r2SCAN meta-GGA gives Ca2FeO3Cl (P4/nmm, tetragonal) (ε_biax = -1% in the (001) plane) a volume per atom of 14 Å3/atom. Measurements on unstrained Ca2FeO3Cl (P4/nmm) find a volume of 14.44 Å³/atom (diffraction).
CHGNet 0.3.0 (machine-learned potential) predicts that Ti5Se4 (I4/m) has a volume per atom of 18 Å3/atom.
rVV10 gives Nb2Se5 (Pmmn) a volume per atom of 32 Å3/atom.
EAM (force field) gives Co2Ag3Al2 (C2/m) (-0.8% biaxial strain in the (001) plane) (remark: doubtful: it relaxed to a cell whose proportions differ from the given one's by over 8%) a volume per atom of 15 Å3/atom.
SevenNet-0 (machine-learned potential) predicts that SmInTeSe (R3m, rhombohedral) has a volume per atom of 33 Å3/atom.
DFT (PBEsol) predicts that Zr2RuPt3Si4 (P-4m2, tetragonal) has a volume per atom of 16 Å3/atom.
DFT (PBEsol) predicts that RuIr3 (Pm-3m, cubic) has a volume per atom of 14 Å3/atom.
r2SCAN meta-GGA gives A15 Nb3Si (Pm-3n, cubic) (ε_biax = +2.4% in the (111) plane) a volume per atom of 17 Å3/atom. Measurements on unstrained Nb3Si (Pm-3m) find a volume of 18.79 Å³/atom (diffraction).
HSE06 hybrid DFT predicts that K2MgCl2I2 (I4/mmm, tetragonal) (pressurized to 2 GPa) has a volume per atom of 30 Å3/atom.
r2SCAN+D3(BJ) gives Hf4ZrS9Se (P3m1, trigonal) a volume per atom of 23 Å3/atom.
DFT (PBEsol) predicts that Ag2GeSiTe4 (Fmm2, orthorhombic) (ε_[001] = -1%, uniaxial) has a volume per atom of 29 Å3/atom.
DFT (PBEsol) predicts that Nb8Re (I4/mmm) (at 4 GPa) has a volume per atom of 17 Å3/atom.
PET-OMAD-S (machine-learned potential) predicts that Zn6SSe2Te3 (Pm, monoclinic) has a volume per atom of 24 Å3/atom.
MACE-MPA-0 (machine-learned potential) gives TiPdSi2 (P4/mmm) (+1% biaxial strain in the (001) plane) a volume per atom of 14 Å3/atom.
PET-MAD-S 1.6+D3(BJ) (machine-learned potential) gives Cd6S5Te (R3, rhombohedral) a volume per atom of 26 Å3/atom.
DFT (PBEsol) predicts that Sc5Ge3 (P6_3/mcm, hexagonal) (ε_biax = -3% in the (0001) plane) has a volume per atom of 19 Å3/atom.
PET-OMAD-S (machine-learned potential) gives WRu4NiAl2 (R-3m, rhombohedral) (ε_biax = -1.2% in the (10-10) plane) a volume per atom of 13 Å3/atom.
r2SCAN meta-GGA gives copper germanium telluride (Cm, monoclinic) (ordered, space group Cm) a volume per atom of 27 Å3/atom.
DFT (PBEsol) gives NaNi2Ga (P6_3/mmc, hexagonal) a volume per atom of 18 Å3/atom.
MACE-MPA-0 (machine-learned potential) gives Ba2Al2O5 (P4/mmm) (at 10 GPa) a volume per atom of 13 Å3/atom.
r2SCAN meta-GGA predicts that Ni3AuSn2 (P3m1, trigonal) has a volume per atom of 17 Å3/atom.
HISS+SOC predicts that Ru2CoNiAl4 (P4mm, tetragonal) has a volume per atom of 12 Å3/atom.
SevenNet-l3i5 (machine-learned potential) predicts that HgTl2PbBr4 (C2/m, monoclinic) (ε_biax = -0.5% in the (100) plane) (remark: doubtful: it relaxed to a cell whose proportions differ from the given one's by over 8%) has a volume per atom of 39 Å3/atom.
r2SCAN meta-GGA predicts that BaCa2Cu2Al2 (R-3m, rhombohedral) has a volume per atom of 28 Å3/atom.